DFT results

DD-RSH-CAM gives monoclinic C4H6N6O3 (space group C2/c) a calculated smallest direct gap of 5.477 eV.

mBEEF predicts that tetragonal MnZn (space group P4/mmm) (moments aligned in the same direction) (remark: doubtful) has a volume of 14.5 Å³ per atom. As measured, MnZn (Pm-3m) has a volume of 14.47 Å³/atom (diffraction).

SCAN predicts that tetragonal Ba2Zn7Tl (space group P-4m2) has a density of states within about 0.2 eV of the Fermi level of 0.592 states/eV per atom.

PBEsol predicts that monoclinic Ti2MnSe3S3 (space group Cm) has a density of states within about 0.2 eV of the Fermi level of 0.257 states/eV per atom, a spin polarisation near the Fermi level of -22.26 % and a largest spin moment on one atom of 2.801 μB.